Simulation summary

DFT-PBEsol run on Na2CdPbS2Se2 (Fmm2) (remark: without LO-TO splitting) finished: highest optical phonon frequency at Γ = 285 cm-1
EAM (force field) run on Zr4PdPt (P4/mmm) (remark: without LO-TO splitting) finished: highest optical phonon frequency at Γ = 185 cm-1
DFT (r2SCAN) run on MgAl2O4 spinel (Fd-3m), -3% uniaxial strain along [111] (remark: without LO-TO splitting) finished: highest optical phonon frequency at Γ = 792 cm-1; vs lab value: unstrained MgAl2O4 (cubic spinel, Fd-3m): highest zone-centre phonon 768 cm⁻¹ (single crystal, confocal Raman)
DFT-PBEsol run on ordered AgBr0.2I0.8 (I4/mmm) (remark: without LO-TO splitting) finished: highest optical phonon frequency at Γ = 125 cm-1
DFT-PBEsol run on Zn2GeO4 (Imma), on the lattice of Zn2SiO4 (remark: without LO-TO splitting) finished: highest optical phonon frequency at Γ = 803 cm-1; vs lab value: unstrained Zn2GeO4 (R-3): highest zone-centre phonon 802 cm⁻¹ (micro-Raman)
DFT (r2SCAN) run on Mn2MoSi (Fm-3m) (remark: without LO-TO splitting) finished: highest optical phonon frequency at Γ = 342 cm-1
DFT-PBEsol run on ordered Ba5Mg0.5Cd0.5 (I4/mmm) (remark: without LO-TO splitting) finished: highest optical phonon frequency at Γ = 155 cm-1
DFT (r2SCAN) run on Cs2SrMg2S4 (C2/m), -1.6% biaxial strain in the (001) plane (remark: without LO-TO splitting) finished: highest optical phonon frequency at Γ = 399 cm-1
hybrid DFT (HSE06) run on PdAuAgIn (I-4m2), -2.4% biaxial strain in the (100) plane (remark: without LO-TO splitting) finished: highest optical phonon frequency at Γ = 169 cm-1
PET-MAD-S 1.6 (machine-learned potential) run on Hg3In3As2PSe3 (Cm), +1.5% biaxial strain in the (010) plane (remark: without LO-TO splitting) finished: highest optical phonon frequency at Γ = 305 cm-1
DFT (LDA) run on CuO (F-43m), -1.2% uniaxial strain along [110] (remark: without LO-TO splitting) finished: highest optical phonon frequency at Γ = 389 cm-1; vs lab value: unstrained CuO (monoclinic (tenorite), C2/c): highest zone-centre phonon 625 cm⁻¹ (powder, 300 K, Raman spectroscopy)
PET-MAD-S 1.6 (machine-learned potential) run on NiAs-type ScTe (P63/mmc), uniaxially strained by -2% along [1-100] (remark: without LO-TO splitting) finished: highest optical phonon frequency at Γ = 221 cm-1
DFT (r2SCAN) run on Cs2H4Mg (I4/mmm), (100)-plane biaxial strain: +2.4%, cell clamped out of plane (remark: without LO-TO splitting) finished: highest optical phonon frequency at Γ = 1021 cm-1
optB88-vdW run on AlIr2TiY (I-4m2) (remark: without LO-TO splitting) finished: highest optical phonon frequency at Γ = 350 cm-1
hybrid DFT (HSE06) run on SSc4 (R-3m) (remark: without LO-TO splitting) finished: highest optical phonon frequency at Γ = 340 cm-1
rVV10 run on Ti2Sn3S7Se3 (P3m1), +0.75% uniaxial strain along [11-20] (remark: without LO-TO splitting) finished: highest optical phonon frequency at Γ = 340 cm-1